{"formula": "trigonal GaInSe2", "sg": "P-3m1, No. 164", "case": "biaxially strained by -1.2% in the (0001) plane", "xc": "r²SCAN+rVV10", "computed widest gap in the density of states around E_F [eV]": 1.101, "computed gap between the highest occupied and lowest unoccupied levels [eV]": 1.101}
{"formula": "Ba2SnO4", "sg": "I4/mmm", "xc": "HSE06@PBE", "computed widest gap in the density of states around E_F [eV]": 3.990, "computed gap between the highest occupied and lowest unoccupied levels [eV]": 3.990}
{"formula": "FeGa3", "sg": "P42/mnm", "xc": "HSE06 hybrid DFT", "computed widest gap in the density of states around E_F [eV]": 0.941, "computed gap between the highest occupied and lowest unoccupied levels [eV]": 0.941}
{"formula": "monoclinic LiH2N", "sg": "C2, No. 5", "case": "C-on-N substitution (CN), 1 out of 8", "xc": "r2SCAN meta-GGA", "remark": "doubtful", "computed widest gap in the density of states around E_F [eV]": 2.356}
{"formula": "Li2MgMn3O8", "sg": "R-3m", "case": "neutral Li-on-Mn antisite, 28-atom cell", "xc": "r2SCAN meta-GGA", "computed widest gap in the density of states around E_F [eV]": 1.112, "computed gap between the highest occupied and lowest unoccupied levels [eV]": 0.000}
{"formula": "orthorhombic Zn2Cd2S3Se", "sg": "Pmm2, No. 25", "xc": "PBE+D3(BJ)", "computed widest gap in the density of states around E_F [eV]": 1.311, "computed gap between the highest occupied and lowest unoccupied levels [eV]": 1.311}
{"formula": "InGa2AlO6", "sg": "R3", "case": "Sn substituting for In, 1 in 4", "xc": "GGA-PBEsol", "computed widest gap in the density of states around E_F [eV]": 2.315, "computed gap between the highest occupied and lowest unoccupied levels [eV]": 0.000}
{"formula": "rhombohedral AlIn3O6", "sg": "R3, No. 146", "case": "neutral Al-on-In antisite (AlIn) (site 1 of 3), calculated in a cell of 40 atoms", "xc": "GGA-PBE", "computed widest gap in the density of states around E_F [eV]": 1.571, "computed gap between the highest occupied and lowest unoccupied levels [eV]": 1.571}
{"formula": "rhombohedral MgSiN2 (magnesium silicon nitride)", "sg": "R-3m, No. 166", "case": "Zn-on-Mg substitution (ZnMg), 1 out of 7", "xc": "PBE0", "computed widest gap in the density of states around E_F [eV]": 6.198, "computed gap between the highest occupied and lowest unoccupied levels [eV]": 6.198, "measured": "undoped MgSiN2 (Pna21): band gap 5.6 eV (X-ray emission and absorption)"}
{"formula": "rhombohedral Zn5S4Se", "sg": "R3m, No. 160", "xc": "rVV10", "computed widest gap in the density of states around E_F [eV]": 1.235, "computed gap between the highest occupied and lowest unoccupied levels [eV]": 1.235}
{"formula": "MgZnSe2", "sg": "R3m", "case": "Bi substituting for Se (next to 3 Mg and 1 Zn), 1 in 14", "xc": "GGA-PBE", "computed widest gap in the density of states around E_F [eV]": 0.775, "computed gap between the highest occupied and lowest unoccupied levels [eV]": 0.000}
{"formula": "cubic Al4ZnMgO8", "sg": "F-43m, No. 216", "case": "Cl-on-O substitution (ClO) (next to 3 Al and 1 Mg), 1 out of 16", "xc": "GGA-PBEsol", "computed widest gap in the density of states around E_F [eV]": 3.917, "computed gap between the highest occupied and lowest unoccupied levels [eV]": 0.000}
{"formula": "tetragonal YOCl (yttrium oxychloride)", "sg": "P4/nmm, No. 129", "xc": "PBE0@PBE", "computed widest gap in the density of states around E_F [eV]": 7.181, "computed gap between the highest occupied and lowest unoccupied levels [eV]": 7.181}
{"formula": "Al5P3As2", "sg": "I-4m2", "case": "Zn substituting for Al (next to 4 As), 1 in 25", "xc": "DFT-LDA", "computed widest gap in the density of states around E_F [eV]": 1.242, "computed gap between the highest occupied and lowest unoccupied levels [eV]": 0.000}
{"formula": "MgZn3O4", "sg": "I222", "case": "N substituting for O, under -1.5% of biaxial strain in the (100) plane, 1 in 16", "xc": "HSEsol", "remark": "doubtful", "computed widest gap in the density of states around E_F [eV]": 1.428, "measured": "MgZn3O4 (alloy, P63mc): band gap 3.83 eV (film, optical absorption)"}
{"formula": "orthorhombic SiO2 (silica)", "sg": "Fddd, No. 70", "xc": "HSE06@PBE", "computed widest gap in the density of states around E_F [eV]": 7.542, "computed gap between the highest occupied and lowest unoccupied levels [eV]": 7.542, "measured": "SiO2 (phase not stated): band gap 9.0 eV (300 K)"}